Computed values

Compound; Space group; Case; Functional; Remark; Result; measured
RuCoNi2Si8; P4mm; -4.5% biaxial strain in the (100) plane; DFT-PBEsol; -; "lattice constant c 10.53 Å; density 5.491 g/cm³; mean distance to the nearest neighbour 2.266 Å; shortest distance from Co to its first shell of neighbours 2.208 Å; longest distance from Co to its first shell of neighbours 2.336 Å; strain normal to the (100) plane 4.629 %"; -
Ti3V2Si3; P63/mcm; +3% biaxial strain in the (10-10) plane; DFT-r2SCAN; -; "lattice constant c 5.073 Å; density 4.608 g/cm³; mean distance to the nearest neighbour 2.543 Å; shortest distance from Ti to its first shell of neighbours 2.525 Å; longest distance from Ti to its first shell of neighbours 3.243 Å; strain normal to the (10-10) plane -1.811 %"; -
L1₀-ordered AgAu; -; +1% biaxial strain parallel to (100); DFT-PBE; -; "lattice constant c 4.253 Å; density 14.03 g/cm³; mean distance to the nearest neighbour 2.886 Å; shortest distance from Ag to its first shell of neighbours 2.886 Å; longest distance from Ag to its first shell of neighbours 2.960 Å; strain normal to the (100) plane -0.828 %"; -
hexagonal ReWSe₄; P-6m2; at 1 GPa; PBE+D3(BJ); doubtful; lattice constant c 12.58 Å; -
tetragonal NiPtGeSi; P4mm; +1.5% biaxial strain parallel to (010); DFT-PBE; -; "lattice constant c 5.075 Å; density 10.30 g/cm³; mean distance to the nearest neighbour 2.487 Å; shortest distance from Ge to its first shell of neighbours 2.500 Å; longest distance from Ge to its first shell of neighbours 2.553 Å; strain normal to the (010) plane -2.295 %"; -
YCo5; P6/mmm; -0.5% biaxial strain in the (10-10) plane; DFT-PBE; -; "lattice constant c 3.925 Å; density 7.760 g/cm³; mean distance to the nearest neighbour 2.489 Å; shortest distance from Y to its first shell of neighbours 2.834 Å; longest distance from Y to its first shell of neighbours 3.150 Å; strain normal to the (10-10) plane 0.572 %"; "unstrained YCo5 (CaCu5 type, P6/mmm): a = 4.935, c = 3.964 Å; unstrained YCo5 (P6/mmm): density = 7.6 g/cm³ (X-ray density)"
tetragonal LiKSe; P4/nmm; uniaxial strain ∥ [100]: +0.8%; DFT-PBEsol; -; "lattice constant c 7.162 Å; density 2.895 g/cm³; mean distance to the nearest neighbour 2.844 Å; shortest distance from Li to its first shell of neighbours 2.620 Å; longest distance from Li to its first shell of neighbours 2.638 Å; mean transverse strain -0.188 %"; unstrained LiKSe (P4/nmm): a = 4.517, c = 7.241 Å (diffraction)
rhombohedral GaTlSeTe; R3m; -; PBE+D3(BJ); doubtful; lattice constant c 24.80 Å; -
tetragonal ZrTiCN; P4/mmm; uniaxial strain ∥ [100]: +3%; DFT-r2SCAN; -; "lattice constant c 4.413 Å; density 5.910 g/cm³; mean distance to the nearest neighbour 2.207 Å; shortest distance from N to its first shell of neighbours 2.207 Å; longest distance from N to its first shell of neighbours 2.293 Å; mean transverse strain -0.587 %"; -
Sr2PtTeO6; I4/m; +1.5% biaxial strain in the (100) plane; DFT-PBE; -; "lattice constant c 8.496 Å; density 7.007 g/cm³; mean distance to the nearest neighbour 2.195 Å; shortest distance from Pt to its first shell of neighbours 2.067 Å; longest distance from Pt to its first shell of neighbours 2.122 Å; strain normal to the (100) plane -1.612 %"; -
rhombohedral AlInO₃; R3m; -2.25% biaxial strain parallel to (10-10); DFT-PBE; -; "lattice constant c 17.74 Å; density 5.741 g/cm³; mean distance to the nearest neighbour 1.930 Å; shortest distance from Al to its first shell of neighbours 1.866 Å; longest distance from Al to its first shell of neighbours 1.910 Å; strain normal to the (10-10) plane 2.157 %"; -
CuInSSe; R3m; -0.5% uniaxial strain along [11-20]; DFT-PBE; -; "lattice constant c 20.13 Å; density 5.122 g/cm³; mean distance to the nearest neighbour 2.442 Å; shortest distance from Se to its first shell of neighbours 2.661 Å; longest distance from Se to its first shell of neighbours 2.674 Å; mean transverse strain 0.157 %"; -
tetragonal niobium arsenide; I4₁md; uniaxial strain ∥ [100]: +3%; DFT-PBEsol; -; "lattice constant c 11.49 Å; density 8.055 g/cm³; mean distance to the nearest neighbour 2.609 Å; shortest distance from Nb to its first shell of neighbours 2.598 Å; longest distance from Nb to its first shell of neighbours 2.624 Å; mean transverse strain -1.029 %"; "unstrained NbAs (NbAs type, I41md): a = 3.452, c = 11.68 Å; unstrained NbAs (tetragonal, I41md): density = 7.93 g/cm³"
tetragonal Pd₅CoFe₂; P4/mmm; -1.5% biaxial strain parallel to (100); DFT-PBEsol; -; "lattice constant c 3.699 Å; density 11.02 g/cm³; mean distance to the nearest neighbour 2.616 Å; shortest distance from Co to its first shell of neighbours 2.621 Å; longest distance from Co to its first shell of neighbours 2.714 Å; strain normal to the (100) plane 1.356 %"; -
tetragonal hafnium silicate; I-4m2; -; DFT-PBEsol; doubtful; "lattice constant c 9.816 Å; mean distance from the Hf site to its 6 nearest neighbours 2.050 Å"; -
tetragonal Zn₆K₂O₇; P4₂/mnm; +1.5% biaxial strain parallel to (100); DFT-r2SCAN; -; "lattice constant c 3.376 Å; density 4.858 g/cm³; mean distance to the nearest neighbour 2.047 Å; shortest distance from O to its first shell of neighbours 1.872 Å; longest distance from O to its first shell of neighbours 2.082 Å; strain normal to the (100) plane -1.209 %"; -
hexagonal antimony triiodide; P6₃; uniaxial strain ∥ [11-20]: -3.6%; r2SCAN+D3(BJ); -; "lattice constant c 7.269 Å; density 4.880 g/cm³; mean distance to the nearest neighbour 2.802 Å; shortest distance from I to its first shell of neighbours 2.798 Å; longest distance from I to its first shell of neighbours 3.453 Å; mean transverse strain 0.992 %"; unstrained SbI3 (R-3): density = 4.85 g/cm³ (299 K)
PbSn4Se5; I4/mmm; +2.4% uniaxial strain along [100]; DFT-PBE; -; "lattice constant c 30.43 Å; density 6.281 g/cm³; mean distance to the nearest neighbour 3.007 Å; shortest distance from Se to its first shell of neighbours 2.986 Å; longest distance from Se to its first shell of neighbours 3.105 Å; mean transverse strain -0.774 %"; -
tetragonal Nd₂SbO₂; I4/mmm; +2% biaxial strain parallel to (110); DFT-PBE; -; lattice constant c 13.98 Å; unstrained Nd2SbO2 (I4/mmm): c = 13.555 Å (single crystal, 293 K, single-crystal X-ray diffraction)
tetragonal ZnPb₂N₂; I4/mmm; at 10 GPa; DFT-PBEsol; doubtful; "lattice constant c 11.73 Å; shortest distance from Pb to its first shell of neighbours 2.292 Å; longest distance from Pb to its first shell of neighbours 2.292 Å"; -
hexagonal tin disulfide; P6₃/mmc; -; PBE+D3(BJ); doubtful; lattice constant c 11.74 Å; -
Fe4CoPt5; P4/mmm; -1.5% uniaxial strain along [100]; DFT-PBEsol; -; "lattice constant c 18.75 Å; density 15.79 g/cm³; mean distance to the nearest neighbour 2.634 Å; shortest distance from Pt to its first shell of neighbours 2.631 Å; longest distance from Pt to its first shell of neighbours 2.677 Å; mean transverse strain 0.369 %"; -
tetragonal NiLaBN; P4/nmm; +3% biaxial strain parallel to (100); DFT-PBE; -; "lattice constant c 7.722 Å; density 6.854 g/cm³; mean distance to the nearest neighbour 1.914 Å; shortest distance from La to its first shell of neighbours 2.606 Å; longest distance from La to its first shell of neighbours 3.168 Å; strain normal to the (100) plane -3.154 %"; unstrained NiLaBN (tetragonal, P4/nmm): c = 7.582 Å
Ca2AlTaO6; I4/m; -3% uniaxial strain along [100]; DFT (LDA); -; "lattice constant c 7.728 Å; density 6.008 g/cm³; mean distance to the nearest neighbour 1.978 Å; shortest distance from Al to its first shell of neighbours 1.852 Å; longest distance from Al to its first shell of neighbours 1.893 Å; mean transverse strain 0.772 %"; -